Computed values

crystal, space group, system, lab value, functional, remark, result
β-GaS, P63/mmc, at 1 GPa, "GaS (hexagonal, P63/mmc) at ambient pressure: smallest direct gap 3.05 eV", HSE06+D3, -, computed minimum direct band gap 2.760 eV
Au₈In₂Bi, P1̄, -, -, MACE-MPA-0 (machine-learned potential), doubtful, lowest zone-centre optic mode frequency (negative when imaginary) 20.45 cm⁻¹
YBiC₃N₆, Cm, -, -, BLYP, -, formation energy -0.34 eV per atom
RhCoNi₂Cu₂, Cm, -, -, DFT-r2SCAN, -, computed energy band gap 0.00 eV
CuNi₂IO₆, R3, -, -, DFT-PBEsol, doubtful, formation energy -0.54 eV per atom
PuRh₃, Pm3̄m, -, -, r2SCAN+SOC, -, density of electronic states g(E) within roughly 0.2 eV on either side of the Fermi level 2.673 states/eV per atom; Fermi velocity averaged over the Fermi surface 1.232 10⁵ m/s
VTeS, P2/m, "AFM, alternating (010) planes", -, r2SCAN+D3(BJ), -, density ρ 5.439 g/cm³; nearest-neighbor distance averaged over all atoms 2.471 Å
open-framework Si (Si24), -, under uniaxial strain of +1.6% in the [001] direction, "unstrained Si (Cmcm): smallest direct gap 1.39 eV (powder, optical absorption edge); unstrained Si (Fd-3m): hole mass 0.49 m_e (300 K)", DFT-HSE06, -, computed minimum direct band gap 1.147 eV; directional harmonic mean hole mass ⟨1/m_h*⟩⁻¹ 0.290 m0; E_strained − E_unstrained 2.347 meV/atom; uniaxial stress (tension positive) 2.202 GPa
Nb₂RuMo, P4/mmm, -, -, DFT (LDA), -, cell volume per atom 15.5 Å^3/atom
Sr3Pb2O7, Cmcm, -, -, SevenNet-0 (machine-learned potential), -, cell volume per atom 16.2 Å^3/atom
UNi₂Ge₂, I4/mmm, -, -, DFT-r2SCAN, doubtful, formation energy -0.52 eV per atom
Au₃Al, I4/mmm, -, -, PET-OMAD-S (machine-learned potential), -, formation energy -0.25 eV per atom